formula & symmetry & case & functional & remark & bulk modulus K [GPa] & experimental value \\
\hline
Al1 Bi3 In2 & P3m1 & - & PBE & - & 34 & - \\
alpha-W & - & - & PET-OMat-S (machine-learned potential) & - & 294 & bulk modulus = 312 GPa \\
Ta5TiC6 & C2/m & - & PET-MAD-S 1.6 (machine-learned potential) & - & 253 & - \\
ordered Hf$_{0.5}$Zr$_{0.5}$N & P$\bar{3}$m1 & - & MACE-MPA-0 (machine-learned potential) & - & 251 & - \\
spinel Ni$_{3}$S$_{4}$ & - & - & PET-OMAD-S (machine-learned potential) & - & 139 & - \\
Au & Fm-3m & - & PBEsol & - & 175 & bulk modulus = 167 GPa (fcc, ultrasonic) \\
InAlO3 & R3c & - & SevenNet-0 (machine-learned potential) & - & 161 & - \\
Fe4 Mg1 Ni1 O8 & F$\bar{4}$3m & - & PET-OMat-S (machine-learned potential) & - & 46 & - \\
ordered In$_{0.5}$Ga$_{0.5}$S & P$\bar{6}$m2 & - & MACE-MPA-0+D3(BJ) (machine-learned potential) & - & 37 & - \\
Co2 Cu2 Pt1 & R3m & - & PET-OMat-S (machine-learned potential) & - & 177 & - \\
As1 Li2 P1 Pb1 & P4mm & - & PET-OMAD-S (machine-learned potential) & - & 42 & - \\
ordered Hg$_{0.5}$Zn$_{0.5}$S & P6$_{3}$mc & - & PET-OMat-S (machine-learned potential) & - & 57 & - \\
Ga3InAs3Sb & Cm & - & GFN1-xTB (tight binding) & - & 59 & - \\
Au3 In3 Sb2 & Pmm2 & - & MACE-MPA-0 (machine-learned potential) & - & 52 & - \\
fcc Ag & - & - & PBE & - & 91 & bulk modulus = 100 GPa (fcc) \\
C1 Hf1 & Fm$\bar{3}$m & lattice fixed to that of HfN & PBE & - & 318 & unstrained C1 Hf1 (rock salt, Fm-3m): bulk modulus = 243 GPa (single crystal, from measured single-crystal elastic constants) \\
Ba2ZrHfO6 & Fm-3m & - & PBEsol & - & 168 & - \\
Co1 Cu2 Ti1 & P4mm & - & MACE-MPA-0 (machine-learned potential) & - & 158 & - \\
La1 Mn1 P1 S1 & P4/nmm & - & MACE-MPA-0 (machine-learned potential) & doubtful: it relaxed to a cell whose proportions differ from the given one's by over 8% & 76 & - \\
Ta2NbWC4 & R3m & - & PET-MAD-S 1.6 (machine-learned potential) & - & 280 & - \\
Al5ZnO8 & F-43m & - & MACE-MPA-0 (machine-learned potential) & - & 206 & - \\
Al2 In2 N5 Y1 & Cm & - & PET-OMAD-S+D3(BJ) (machine-learned potential) & - & 152 & - \\
Ba3Zr2O7 & I4/mmm & - & r2SCAN & - & 130 & - \\
Cu2 Mg1 O6 Si2 & R$\bar{3}$ & - & MACE-MPA-0 (machine-learned potential) & - & 46 & - \\